[PET-OMat-S (machine-learned potential)] YScInN3 in Pmmn: volume = 13.1 Å3/atom
[PBEsol] PdCuIn4 in I422: volume = 19.5 Å3/atom
[PBEsol] Pd3Au in #139: volume = 15.1 Å3/atom
[SevenNet-0 (machine-learned potential)] ordered Fe2CuAl1.5Ga1.5 in #139 (remark: doubtful: it relaxed to a cell whose proportions differ from the given one's by over 8%): volume = 12.4 Å3/atom
[PET-OMat-S (machine-learned potential)] CeIrSb in #62: volume = 22.2 Å3/atom
[PET-OMat-S (machine-learned potential)] RbTl2TaSe4 in #121: volume = 34.7 Å3/atom
[PET-MAD-S 1.6 (machine-learned potential)] CaMg2CdTe4 in I4/mmm: volume = 28.6 Å3/atom
[r2SCAN+rVV10] Sn2S3 in #148: volume = 25.0 Å3/atom; vs experiment: Sn2S3 (Pnma): volume 23.34 Å³/atom (diffraction)
[r2SCAN] NbRhAl2 in P4/mmm: volume = 14.9 Å3/atom
[r2SCAN+rVV10] Sc3Ni3Li2ZnAl3 in Imm2: volume = 14.4 Å3/atom
[PBEsol+D3(BJ)] K2SBr5Cl in #107: volume = 26.8 Å3/atom
[PET-OMAD-S (machine-learned potential)] Pd2AuCu3 in P4/mmm: volume = 13.3 Å3/atom
[HSE06] Ca2ScIn3O8 in #8: volume = 12.4 Å3/atom
[r2SCAN] TaS2 in #136: volume = 20.2 Å3/atom; vs experiment: TaS2 (Fmm2): volume 35.06 Å³/atom (diffraction)
[PBEsol] ZrRuSb in F-43m: volume = 20.5 Å3/atom
[PBEsol] SrZrN2 in #74: volume = 14.2 Å3/atom